Simulation summary

Task: estimate the r²SCANh result for brookite titanium dioxide.
Answer: calculated band gap Eg 3.60 eV
Experiment gives TiO2 (Pbca) a band gap of 3.0 eV (brookite).

Task: estimate the HSE06 hybrid DFT result for sodium orthotitanate (Na4TiO4) (#2).
Answer: calculated band gap Eg 4.92 eV

Task: estimate the GW (G0W0@r²SCAN) result for YNdCl3 (#12) (start: r²SCAN) (remark: 4f levels left out).
Answer: calculated band gap Eg 1.32 eV

Q: What does r2SCAN meta-GGA give for BiInSr (#62)?
A: The calculated band gap Eg is 0.00 eV.

Q: What does GW (G0W0@r²SCAN) give for K3AuO (Pm-3m) (start: r²SCAN)?
A: The calculated band gap Eg is 1.57 eV.

Q: What does r²SCANh give for beta-PtO2 (Pnnm)?
A: The calculated band gap Eg is 1.63 eV.
Experimentally, PtO2 (P-3m1) has a band gap of 1.8 eV (nanostructure, quoted from Jin et al.).

Task: estimate the HSE06 hybrid DFT result for lutetium molybdate (Lu2Mo3O12) (#60).
Answer: calculated band gap Eg 5.49 eV

Task: estimate the HSE06 hybrid DFT result for Zn4RbP3 (#166).
Answer: calculated band gap Eg 1.14 eV

Q: What does HSE06 hybrid DFT give for ZnCd2MgTe4 (#121)?
A: The calculated band gap Eg is 2.07 eV.

Q: What does HSE06 hybrid DFT give for In2ZnSeS3 (#1)?
A: The calculated band gap Eg is 2.35 eV.

Q: What does TASK give for Ca10P6O24S (#147)?
A: The calculated band gap Eg is 6.14 eV.

Q: What does HSE06 hybrid DFT give for pyrochlore bismuth pyrotitanate?
A: The calculated band gap Eg is 3.92 eV.
As measured, Bi2Ti2O7 (Fd-3m) has a band gap of 2.9 eV (powder).

Q: What does r²SCANh give for BaSc2Te4O12 (#2)?
A: The calculated band gap Eg is 4.67 eV.

Q: What does DD-r²SCANH give for NdZnAsO (P4/nmm) (remark: 4f levels left out)?
A: The calculated band gap Eg is 1.78 eV.
In experiments on it, the optical gap is 1.9 eV (roughly, at an unstated temperature, by optical measurement).

Task: estimate the r²SCAN+rVV10 result for PtNa2Se2 (#36).
Answer: calculated band gap Eg 1.13 eV

Task: estimate the r2SCAN meta-GGA result for Ag3Ca5 (#140).
Answer: calculated band gap Eg 0.00 eV

Task: estimate the HSE06 with spin-orbit coupling result for wurtz-stannite CdAg2SiS4.
Answer: calculated band gap Eg 2.20 eV
Experimentally, CdAg2SiS4 (Pmn21) has a band gap of 2.56 eV (powder, diffuse reflectance).

Task: estimate the r2SCAN meta-GGA result for ZnNi3Sc3 (#63).
Answer: calculated band gap Eg 0.00 eV

Q: What does HSEsol give for iron(II) fluoride (FeF2) (#136)?
A: The calculated band gap Eg is 3.43 eV.

Task: estimate the HSE06 hybrid DFT result for ZrCuSiAs-type ZnLaAsO.
Answer: calculated band gap Eg 1.35 eV
Measurements on it find a band gap of 1.5 eV (tetragonal ZrCuSiAs-type, quoted from earlier work).

Task: estimate the HSE06 hybrid DFT result for Sb2TeI (#166) (remark: without spin-orbit coupling).
Answer: calculated band gap Eg 0.00 eV

Q: What does HSE06 hybrid DFT give for ZnCa2O3 (#164)?
A: The calculated band gap Eg is 4.79 eV.

Task: estimate the r2SCAN meta-GGA result for TiZn2ON2 (#4).
Answer: calculated band gap Eg 2.90 eV

Q: What does r²SCAN+U give for Na2Mn3O7 (P-1)?
A: The calculated band gap Eg is 2.09 eV.